Computed values

PtSiS (Pmn21), temperature: 300 | Boltzmann equation in PET-MAD, on a structure that the potential relaxed and DFT didn't | share of the lattice thermal conductivity that is tunnelling between modes at 300 K by the Boltzmann equation in a learned potential: 0.09 % | share of the heat-carrying phonons' scattering that is by four-phonon collisions at 300 K by the Boltzmann equation in a learned potential: 3.4 % | free path beyond which half of the heat is carried at 300 K by the Boltzmann equation in a learned potential: 178.8 nm | lattice thermal conductivity along a at 300 K by the Boltzmann equation in a learned potential: 36.37 W/(m K) | lattice thermal conductivity along b at 300 K by the Boltzmann equation in a learned potential: 20.38 W/(m K) | lattice thermal conductivity along c at 300 K by the Boltzmann equation in a learned potential: 34.48 W/(m K)
Ag3Cu8AuO6 (C2/m) | r2SCAN+U | bulk modulus: 88 GPa
BaMg2Si2O7 (Cmcm) | r²SCAN | energy of formation: -3.14 eV per atom
ordered Ge0.75Si0.25S2 (P-4) | r²SCAN | electronic permittivity: 5.23 | lowest optical vibration at Γ: 74 cm⁻¹ | highest vibration at Γ, with the longitudinal shift: 553 cm⁻¹ | largest principal static permittivity: 8.8
AgCrP2S6 (P312) | r²SCAN | volume: 20.4 Å³ per atom [experimental value: AgCrP2S6 (P2/c): volume = 20.32 Å³/atom (diffraction)]
La4S2Br3 (P-3m1) | vdW-DF3-opt2 | energy of formation: -1.97 eV per atom
NaSc5Ni4Bi4Te2 (P3m1) | r²SCAN | volume: 22.3 Å³ per atom
NaBa4Be2Zr2B6O18ICl2 (P42nm) | r²SCAN | density: 4.12 g/cm³ | energy above competing phases: 83 meV/atom | cohesive energy: 6.26 eV/atom
Sr6La2Al4O15 (Cmc21), (110) surface | r²SCAN | surface energy: 1.10 J/m²
Mn2TiO6 (P42/mnm), (210) surface | r²SCAN (remark: may be polar) | surface energy: 1.37 J/m²
Tl3TaO4 (I-43m), (211) facet | r²SCAN (remark: perhaps lowered by a distortion) | surface energy: 0.07 J/m²
Ba3Nb5O14N (Pc) | r2SCANh (remark: without LO-TO splitting) | top optical phonon: 896 cm⁻¹
CdGa2SiP4 (I-4) | r²SCAN | density: 4.04 g/cm³ | energy above competing phases: 41 meV/atom | cohesive energy: 3.49 eV/atom
Bi2GeSe4 (Cm) | a switching path (energies and Berry phases in r2SCAN+D4) | ideal switching field: 0.5 MV/cm
ordered KIn0.5Ga0.5Sn2 (P21) | phonons at Γ and the response to a field (r2SCAN+rVV10) | static permittivity, as AMSET was given it: 21.8 | polar phonon's effective energy: 9 meV
Ba4Bi3HgO12 (R-3c) | r2SCAN+rVV10, from the Fermi surface | mean plasma frequency: 2.61 eV
tetragonal zircon BiVO4 | r²SCAN | change of the mean refractive index with pressure: 5.32 10⁻³ per GPa | largest stress-optic coefficient: 36.7 per TPa | largest acousto-optic figure of merit for longitudinal sound: 9.47 10⁻¹⁵ s³/kg | largest Brillouin figure n⁷p²/ρv: 453 10⁻⁹ m² s/kg
TmZr2Pt2AgSn3 (P3m1) | r2SCAN+rVV10 (remark: 4f moments left out) | net moment: 0.00 μB per atom
MgWO4 (P-1) | r2SCANh | net moment: 0.00 μB per atom
KMgHF2 (P63/mmc) | r2SCAN+rVV10 | net moment: 0.00 μB per atom
SrBr2 (Pbca) | G0W0 from r2SCAN (with r2SCAN's spin-orbit coupling added) | theoretical least direct gap by G0W0 with spin-orbit coupling: 6.98 eV | theoretical excess of the least direct gap over the band gap by G0W0 with spin-orbit coupling: 0.00 eV
LiSbSe2 (Fd-3m), carriers: both | HSE | least vertical distance from the electrons' band to the next, near its edge, in HSE06, up to 5 eV: 0.26 eV | hole mass in HSE06, in the lightest direction: 0.75 mₑ | hole mass in HSE06, in the heaviest direction: 0.75 mₑ | assured density-of-states mass of the holes in HSE06: 6.19 mₑ | complexity factor of the holes in HSE06: 23.5 | assured complexity factor of the holes in HSE06: 23.5
Be2Hf7O16 (Fm-3m) | HSE | theoretical band gap with spin-orbit coupling: 3.88 eV
Zr5ReOs4 (R-3m) | GGA-PBEsol | volume: 17.2 Å³ per atom
LiNiPdSb (P4/nmm) | r²SCAN | root-mean-square Fermi velocity: 6.65 10⁵ m/s | ratio of the highest to the lowest plasma frequency: 1.12
Nb5C4N (P3m1) | r²SCAN | energy of formation: -0.70 eV per atom
Sr2AgCd2V3O12 (I41/acd) | r²SCAN | density: 5.14 g/cm³ | energy above competing phases: -7 meV/atom | cohesive energy: 5.25 eV/atom
PdGaO2 (R-3m) | r²SCAN | energy of formation: -1.43 eV per atom
Na2Cu3Se3 (Cmcm) | r2SCAN+rVV10 | contrast of the reflectance between polarisations at 633 nm: 12 points
Mn2Fe2Al2Si5 (P-4c2) | r²SCAN | energy of formation: -0.22 eV per atom
TaNb4C5 (I4/m), (001) surface | r²SCAN | work function: 3.61 eV
Zn7Al2O14H14Br6F4 (P-1) | HSE | theoretical least direct gap: 2.86 eV | theoretical band gap with spin-orbit coupling: 2.75 eV